TiFe (Pm-3m), +3.6% biaxial strain in the (001) plane / DFT (PBE) (remark: doubtful) / density of states within about 0.2 eV of the Fermi energy: 0.354 states/eV per atom
Fe1 O4 V1 (Cmmm) / DFT (PBEsol) / density of states within about 0.2 eV of the Fermi energy: 0.696 states/eV per atom / electron spin polarization in an energy window around E$_{F}$: -67.21 % / maximum local spin moment: 1.409 Bohr magnetons [measured: Fe1 O4 V1 (P-1): ordered moment = 4.51 μB (for Fe, the largest of three sites, along the ellipse's major axis, at 2 K, by neutron diffraction)]
Ag1 In1 Sb2 (C2/m) / r2SCAN meta-GGA / density of states within about 0.2 eV of the Fermi energy: 0.483 states/eV per atom / average v$_{F}$: 9.752 10⁵ m/s
Pd3 Se5 Te1 (P3m1), lattice fixed to that of Pt$_{3}$TeSe$_{5}$ / LDA (VWN) / density of states within about 0.2 eV of the Fermi energy: 0.432 states/eV per atom
AuCuSi4Sn4 (C2) / DFT (PBE) / density of states within about 0.2 eV of the Fermi energy: 0.315 states/eV per atom
B2 CoAl (Pm-3m) / DFT (PBE) / density of states within about 0.2 eV of the Fermi energy: 0.440 states/eV per atom / average v$_{F}$: 3.083 10⁵ m/s / VRH shear modulus G: 110.9 GPa / E$_{VRH}$: 275.8 GPa / stiffness matrix element C11: 280.6 GPa / stiffness matrix element C12: 128.6 GPa [measured: Young's modulus = 294 GPa (B2)]
ordered Zr$_{0.5}$Ti$_{0.5}$N (P4/mmm), -1.5% uniaxial deformation along [001], cell otherwise fixed / DFT (PBE) / density of states within about 0.2 eV of the Fermi energy: 0.396 states/eV per atom / average v$_{F}$: 7.653 10⁵ m/s
Hf1 Mo1 N4 V2 (P2/m), ε$_{biax}$ = -1.6% in the (001) plane / DFT-LDA / density of states within about 0.2 eV of the Fermi energy: 0.361 states/eV per atom
rhombohedral Sb (R-3m), +2.4% biaxial strain in the (0001) plane, other dimensions held / DFT (PBEsol) (remark: doubtful: the k-mesh, or the interpolation on it, may be too coarse) / density of states within about 0.2 eV of the Fermi energy: 0.069 states/eV per atom
Al4 Ni3 (C2/m), +1% [010] uniaxial strain / DFT (PBE) / density of states within about 0.2 eV of the Fermi energy: 0.503 states/eV per atom
rock-salt HfN (Fm-3m) / MS2 / density of states within about 0.2 eV of the Fermi energy: 0.296 states/eV per atom / average v$_{F}$: 11.13 10⁵ m/s
Ni1 Si4 Ti1 (R-3m) / DFT (PBE) / density of states within about 0.2 eV of the Fermi energy: 0.355 states/eV per atom
Re1 W3 (P2/m), ε$_{biax}$ = +1% in the (001) plane / r2SCAN meta-GGA / density of states within about 0.2 eV of the Fermi energy: 0.646 states/eV per atom / average v$_{F}$: 6.395 10⁵ m/s
Al1 N2 W1 (P3m1), ε$_{biax}$ = +2.4% in the (0001) plane / AM05 / density of states within about 0.2 eV of the Fermi energy: 0.701 states/eV per atom / average v$_{F}$: 2.376 10⁵ m/s / strain energy E$_{s}$: 16.68 meV per atom / average in-plane stress (σ$_{xx}$ + σ$_{yy}$)/2 (tensile > 0): 9.867 GPa
Mo1 S2 Se2 V1 (P3m1), ε$_{biax}$ = -3% in the (0001) plane / PBE+D3(BJ) (remark: doubtful: the average over energy may be far from the value at the Fermi level itself, and can even change the other way) / density of states within about 0.2 eV of the Fermi energy: 0.309 states/eV per atom / electron spin polarization in an energy window around E$_{F}$: -13.24 %
Mo5 Nb1 (Cmmm), ε$_{biax}$ = +2% in the (001) plane, all other strains zero / RPBE / density of states within about 0.2 eV of the Fermi energy: 0.556 states/eV per atom